Simulation summary

## A15 V3Si (Pm-3n)
DFT (PBEsol) results
ν (Hill average): 0.421
aggregate compressional wave velocity VP: 6.527 km/s
polycrystalline transverse sound velocity: 2.416 km/s
θD from elastic constants: 351.4 K
experiment: Poisson's ratio 0.298, longitudinal speed of sound 7.116 km/s (ultrasonic), transverse speed of sound 3.82 km/s (by ultrasound), Debye temperature 330 K

## rock-salt RbH (Fm-3m)
DFT-LDA results
ν (Hill average): 0.290
aggregate compressional wave velocity VP: 3.154 km/s
polycrystalline transverse sound velocity: 1.716 km/s
θD from elastic constants: 199.2 K

## B1 LiBr
DFT (PBEsol) results
ν (Hill average): 0.230
aggregate compressional wave velocity VP: 3.869 km/s
polycrystalline transverse sound velocity: 2.293 km/s
θD from elastic constants: 279.5 K
experiment: Poisson's ratio 0.256 (298 K, isotropic value quoted from compiled elastic data), longitudinal speed of sound 3.621 km/s (isotropic speed), transverse speed of sound 2.083 km/s (rock salt, 295 K, Hill average of single-crystal elastic constants, ultrasonic pulse), Debye temperature 340 K

## Mo3 Nb1 (Cmmm)
DFT (r2SCAN) results
ν (Hill average): 0.310
aggregate compressional wave velocity VP: 6.309 km/s
polycrystalline transverse sound velocity: 3.309 km/s
θD from elastic constants: 435.8 K